Pb5Se3Te2 in Immm, at 4 GPa by LDA -> lowest optical-branch frequency at the BZ center (negative for an imaginary mode) 20.34 cm⁻¹
cubic ZrNbV₄ in F-43m by PET-OMat-S (machine-learned potential) -> speed of sound (longitudinal, polycrystalline) 4.809 km/s, transverse elastic wave velocity in the polycrystal 1.300 km/s, Debye temperature (elastic) 175.8 K
rhombohedral RbKBaSrI₆ in R3 by SCAN+rVV10 -> hole effective mass mh* harmonically averaged over directions 1.011 m_0, ΔH_mix relative to K₂BaSrI₆ (R3) and Rb₂BaSrI₆ (R3) 1.810 meV/atom
orthorhombic CaMg₂Se₃ in Immm by r2SCAN+D4 -> formation energy -1.74 eV atom⁻¹
BaSrPdMg in R3m by PBEsol -> intrinsic resistivity at 300 K 43.5 uOhm cm
SbInS3 in P21/m by LDA -> computed band-gap energy 0.68 eV
triclinic ZnGa₂SeSTe₂ in P1, ε_biax = -3% in the (100) plane by r2SCAN -> cell length a 5.805 Å, unit-cell parameter b 5.622 Å, lattice parameter c 6.658 Å, mass density 5.274 g/cm³, mean nearest-neighbour (NN) spacing 2.407 Å, shortest S–neighbor distance in the first coordination shell 2.292 Å
hexagonal ZnTe in P6₃mc by r2SCAN+D3(BJ)-ATM -> lowest optical-branch frequency at the BZ center (negative for an imaginary mode) 17.56 cm⁻¹, direction-averaged optical dielectric constant 7.793, n_avg (long-wavelength limit, mean over directions) 2.792 [expt.: ZnTe (cubic, point group -43m, F-43m): refractive index 3.01 (single crystal, at 616 nm); ZnTe (zincblende, F-43m): electronic permittivity 7.3]
tetragonal Mg₂LaAgF₈ in I4/mmm by RS-DDH -> computed direct gap Eg,dir 7.402 eV
hexagonal TaNi₅ in P-62m, uniaxial strain ∥ [0001]: -4.5% by MACE-MPA-0 (machine-learned potential) (remark: without LO-TO splitting) -> highest phonon wavenumber at q = 0 (without LO–TO splitting) 304 cm⁻¹
BaSrS2O8 in R-3 by HSE06 -> computed direct gap Eg,dir 7.792 eV
In4GaAs4Sb in I-4m2, +0.75% biaxial strain in the (001) plane by r2SCAN -> volume 28.8 Å³ per atom
RbCsAg4P2 in I-4m2 by r2SCAN (remark: doubtful) -> direction-averaged optical dielectric constant 7.154, n_avg (long-wavelength limit, mean over directions) 2.675
trigonal InGaAlN₃ in P3m1 by PBEsol -> C33 363.8 GPa, C44 67.12 GPa, ν_VRH 0.291, empirically estimated Vickers hardness 12.36 GPa, speed of sound (longitudinal, polycrystalline) 7.005 km/s, transverse elastic wave velocity in the polycrystal 3.802 km/s
rhombohedral MgCd₂CoO₄ in R3m by LDA+U (remark: not the ground state) -> largest atomic spin magnetic moment 2.664 μ_B
monoclinic CsBeBrCl₂ in Cc by r2SCAN (remark: doubtful) -> hole effective mass mh* harmonically averaged over directions 2.577 m_0
tetragonal BaMnSn in P4/nmm by PBEsol+DMFT -> computed band-gap energy 0.00 eV
rhombohedral CdPbBr₆ in R-3 by BEEF-vdW -> C33 32.84 GPa, C44 9.49 GPa, ν_VRH 0.295, speed of sound (longitudinal, polycrystalline) 2.339 km/s, transverse elastic wave velocity in the polycrystal 1.262 km/s, Debye temperature (elastic) 129.2 K
B2 CsI, pressure: 0.5 GPa by WC (remark: doubtful: the result may owe much to the strain of another method's geometry) -> computed direct gap Eg,dir 3.837 eV [expt.: CsI (Pm-3m) at ambient pressure: band gap 6.4 eV (host lattice of activated phosphor)]
RbKLiAs in P21/m by MACE-MPA-0 (machine-learned potential) -> formation energy -0.42 eV atom⁻¹
tetragonal TiCuAl₂ in P4/mmm by PET-OMat-S (machine-learned potential) -> lowest optical-branch frequency at the BZ center (negative for an imaginary mode) 150.1 cm⁻¹
tetragonal TiNbSi in P4/nmm by r2SCAN -> mass density 5.668 g/cm³, mean nearest-neighbour (NN) spacing 2.597 Å, cell length a 3.720 Å, lattice parameter c 7.149 Å, avg. NN distance at the Nb site (8 neighbors) 2.673 Å
monoclinic KO in C2/m by LDA -> volume 17.6 Å³ per atom [expt.: KO (Cmce): volume 19.10 Å³/atom (diffraction)]
trigonal Mg₅ZnTe₆ in P-31m, uniaxial strain ∥ [0001]: -2% by SG4 -> strain energy Es 2.598 meV/atom, uniaxial tensile stress (negative in compression) -1.639 GPa